DFT results

Crystal	Space group	System	Functional	Remark	Calculated VBM–CBM gap [eV]	experiment
BaSe	Fm-3m	on the lattice of PbSe	B3LYP	-	2.61	unstrained BaSe (NaCl type, Fm-3m): band gap 3.42 eV (single crystal, 2 K, indirect, X conduction band to Γ valence band)
GeO4Ti	Pmmm	on the lattice of GeSiO4	CAM-B3LYP	-	6.72	-
Rb2AgRhH6	P-3m1	-	evGW0@r2SCAN	-	4.56	-
HfV4Mo3	P4/mmm	-	HSE	-	0.00	-
BeCd3SeTe3	Cm	-	HSE	-	1.65	-
Mg2IrSi2	P4/mbm	-	DFT-LDA	-	0.00	-
CaHgNaSb	F-43m	-	HSE	-	0.68	-
AsBaISr	R3m	-1.6% biaxial strain in the (11-20) plane	DD-RSH-CAM	-	2.42	-
LaGa2	I41/amd	-	HSE	-	0.00	LaGa2 (P6/mmm): band gap 0 eV (a metal, no gap)
AgF6Ta	P42/mcm	-	BLYP	-	3.47	-
delafossite CuGaO2	-	-	HISS	-	3.38	band gap 2.55 eV (powder, optical absorption)
IrO4W	I41md	-	HSE	doubtful	1.05	-
O4RhTa	I41md	-	DFT-LDA	-	0.95	-
AsCa2Mg2P3Sr2	Cm	-	HSE	-	1.75	-
NbTaW4	Cmm2	-	SCAN	-	0.00	-
CuGa2Ni2RuV2	C222	-	HISS	doubtful: it relaxed to a cell whose proportions differ from the given one's by over 8%	0.00	-
cubic MgO2	-	-1.5% uniaxial strain along [001]	AM05	-	3.92	MgO2 (Pa-3): optical gap 4.41 eV (nanostructure, UV-Vis absorption)
Pd4AuSn	C2/m	+0.75% uniaxial strain along [001]	HSE	-	0.00	-
NbS4Te2W2	Cm	at 4.5 GPa	r2SCAN+rVV10	-	0.00	-
SiGe	Fmmm	-	AM05	-	0.00	Si0.5Ge0.5 (alloy, amorphous): optical gap 1.45 eV (film, hydrogenated a-Si,Ge:H, about 50 at.% Ge, glow discharge, Tauc plot)
monoclinic wolframite-type CuO4W	-	-	OFR2	not the ground state	0.26	CuO4W (P-1): band gap 2.25 eV
BrClPb	P21/m	-	HSE	-	3.89	-
Pt3AuZn4	P4/mmm	-	HISS+SOC	-	0.00	-
wurtzite-stannite Cu2MgSe4Si	-	+4.5% shear strain between [010] and [100]	B3LYP	-	2.43	-